When NbVO5 [P4/nmm] is calculated with sX-LDA, the theoretical band gap is 2.96 eV.
When MoRbO3Cl [P2_1/m] (on the lattice of RbUO3Cl) is calculated with r²SCAN, the theoretical band gap is 1.55 eV.
When NiPdFe3Mn3 [Cmcm] (at 4.5 GPa) is calculated with PBEsol+DMFT, the theoretical band gap is 0.00 eV.
We ran r2SCAN+rVV10 on ordered Hf0.5Ti0.5SSe [P-3m1] (-1% biaxial strain in the (0001) plane) and found that its theoretical band gap is 0.00 eV.
When InGe2 [I4/mmm] is calculated with HSE (remark: doubtful: it relaxed to a cell whose proportions differ from the given one's by over 8%), the theoretical band gap is 0.00 eV.
We ran LDA on GaIn2P2As [Immm] (at 10 GPa) and found that its theoretical band gap is 0.00 eV.
When GaZr4SiC2 [P-6m2] (+1.2% biaxial strain in the (10-10) plane) is calculated with GGA-PBEsol, the theoretical band gap is 0.00 eV.
We ran QSGW on ordered Ga0.25Al0.75P [Pmm2] (+1.5% biaxial strain in the (100) plane) and found that its theoretical band gap is 2.38 eV.
We ran mBEEF on SnCdPb2Te4 [Cccm] (-0.8% uniaxial strain along [100]) and found that its theoretical band gap is 0.00 eV.
We ran HSE06+D3 on MgAl2SnO6 [P-3m1] and found that its theoretical band gap is 1.65 eV.
We ran HSE on PbPdLa [P-6m2] and found that its theoretical band gap is 0.00 eV.
We ran HSE on MnLa2CdO6 [R3] (R3 order with 71% unlike pairs) and found that its theoretical band gap is 3.84 eV.
We ran rev-vdW-DF2 on ordered PbSe0.5Te0.5 [Pmn2_1] and found that its theoretical band gap is 0.47 eV. In the lab, PbSe0.5Te0.5 (alloy, Fm-3m) shows a band gap of 0.3 eV (300 K, optical gap).
When SnCo7FeTa3 [R3m] is calculated with GGA-PBEsol, the theoretical band gap is 0.00 eV.
We ran HSE on Ni2HfSi2 [I4/mmm] (-0.5% uniaxial strain along [110]) and found that its theoretical band gap is 0.00 eV.
We ran HSE06+D3 on GaHgBr4 [P-1] (+1.5% biaxial strain in the (001) plane) and found that its theoretical band gap is 3.46 eV.
We ran GGA-PBEsol on ordered In0.25Ga0.375Al0.375As [P3m1] (-1.6% biaxial strain in the (10-10) plane) and found that its theoretical band gap is 0.32 eV.
When PdZn3Au10W2 [Amm2] (-0.5% biaxial strain in the (001) plane) is calculated with PBEsol+DMFT, the theoretical band gap is 0.00 eV.
When PtFe2Cr [I-4m2] is calculated with PBEsol+DMFT, the theoretical band gap is 0.00 eV.
When NiTiSi2 [Pmn2_1] is calculated with SCAN, the theoretical band gap is 0.00 eV.
When C6H8N10O10 [P-1] (-0.5% biaxial strain in the (001) plane) is calculated with DD-PBE0, the theoretical band gap is 5.03 eV.
When BiAuCs2 [Cmcm] (-1.5% biaxial strain in the (100) plane) is calculated with HSE, the theoretical band gap is 1.39 eV.
When pyrite-type SiP2 [Pa-3] is calculated with GGA-PBEsol, the theoretical band gap is 0.00 eV. As measured, SiP2 (phase not stated) has a band gap of 2.0 eV.
When Fe5ZrNb4 [P4/mmm] (at 6 GPa) is calculated with GGA-PBEsol, the theoretical band gap is 0.00 eV.
We ran HSE12s on WZr4C4 [I4/m] and found that its theoretical band gap is 0.00 eV.
We ran GGA-PBEsol on Ga6As3P2Sb [Cm] (+3% uniaxial strain along [001], other dimensions held) and found that its theoretical band gap is 0.00 eV.
When In3Cu [P3m1] is calculated with GGA-PBEsol, the theoretical band gap is 0.00 eV.
When Fe2CoNiGe8 [Immm] (-0.8% biaxial strain in the (010) plane) is calculated with HSE, the theoretical band gap is 0.00 eV.
We ran GGA-PBEsol on CaIrO3-type Mn2O3 and found that its theoretical band gap is 0.00 eV. In experiments on Mn2O3 (ζ, perovskite, P-1), the band gap is 0.45 eV (direct).
We ran optB86b-vdW on CGa4Cl6O [R3m] and found that its theoretical band gap is 2.61 eV.
We ran LDA on BiScCa2O6 [Fm-3m] and found that its theoretical band gap is 2.05 eV.
When hanawaltite (Hg7O3Cl2) is calculated with DSH+SOC, the theoretical band gap is 2.21 eV.